Calculated properties

formula, symmetry, case, experimental value, functional, volume [Å³/atom]
Sc₇U₂S₁₀, #6, -, -, r²SCAN, 19
Y₂SbAs, #166, -, -, r2SCAN+rVV10, 27
TiP₂S₆, #146, -, TiP2S6 (Fdd2): volume = 24.13 Å³/atom (diffraction), r²SCAN, 23
KIrSe₂, #166, -, -, r2SCAN+rVV10, 22
CeFe₄Al₈, #139, -, -, GGA-PBE, 15
cobalt(II) bromide, #58, -, -, r2SCAN+U, 25
K₇Si₃C₃₂F₂₁, #1, -, -, r2SCAN+rVV10, 13
Rb2O, Fd-3m, -, Rb2O (Fm-3m): volume = 25.52 Å³/atom (diffraction), r2SCAN+rVV10, 32
Cu4Al, P213, -, -, r²SCAN, 12
BaMgSn, P4/nmm, -, -, r²SCAN, 33
Na₅Co₃O₈, #1, -, -, r2SCAN+U, 10
CeCd, P4/mmm, -, CeCd (Pm-3m): volume = 28.76 Å³/atom (diffraction), r²SCAN, 29
Sc₂TiFeIr₄B₂, #127, -, -, r²SCAN, 13
Cs₃Co₂F₉, #1, -, -, r2SCAN+U, 19
Ra2AcAsO6, Fm-3m, -, -, r2SCANh, 16
BaAg₂Ge₂, #139, -, volume = 22.42 Å³/atom (diffraction), GGA-PBEsol, 22
FePd₂Au, #139, -, -, r²SCAN, 15
anti-PbO-type cobalt(II) selenide, -, -, CoSe (P63/mmc): volume = 15.12 Å³/atom (diffraction), r²SCAN, 19
HfTaO4Cl, P-1, no spin, -, r²SCAN, 16
Sc₂Ta₆Be₂C₉, #166, -, -, r²SCAN, 11
sulfur hexachloride, #82, -, -, r2SCAN+D4, 29
Y₄Os₃Ga₅, #38, -, -, r²SCAN, 18
Li₃NbS₄, #215, -, -, r2SCAN+rVV10, 27
RbK₂Au₃As₂, #166, -, -, r2SCAN+rVV10, 27
TaVOs₂, #225, -, -, GGA-PBE, 15
CaSbF₇, #74, -, -, r²SCAN, 18
AlSBr, #156, -, -, r2SCAN+rVV10, 25
Co₄H, #221, -, -, r²SCAN, 9
Cs₂ThF₆, #225, -, -, r²SCAN, 24
magnesium chromite, #10, -, MgCr2O4 (Fd-3m): volume = 10.33 Å³/atom (diffraction), r2SCAN+U, 10
wurtzite gallium phosphide, #186, -, GaP (F-43m): volume = 20.24 Å³/atom (diffraction), r²SCAN, 20
Co2CrBr6, Pnnm, -, -, PBE+U, 27